At the rVV10 level, Ga4TeSe3 (space group P3m1) (remark: doubtful: the gap is so narrow that the bands may be crossed or inverted) shows a calculated smallest direct gap of 0.126 eV.

According to GGA-PBE, ordered In0.375Ga0.625Sb (space group #6) (ε_[001] = -0.5%, uniaxial) has a calculated band gap of 0.0 eV.

According to GGA-PBEsol, silicon (space group #12) has a cell volume per atom of 21 Å³/atom. When Si (Fd-3m) is measured, the volume is 20.02 Å³/atom (298 K, diffraction).

According to MACE-MPA-0+D3(BJ) (machine-learned potential), ordered In0.5Ga0.5S (space group #187) has a G_VRH of 22.24 GPa, a Young's modulus (Voigt–Reuss–Hill average) of 55.58 GPa, a stiffness matrix element C11 of 87.47 GPa, a stiffness matrix element C12 of 30.81 GPa, a stiffness matrix element C13 of 8.23 GPa and a stiffness matrix element C33 of 70.61 GPa.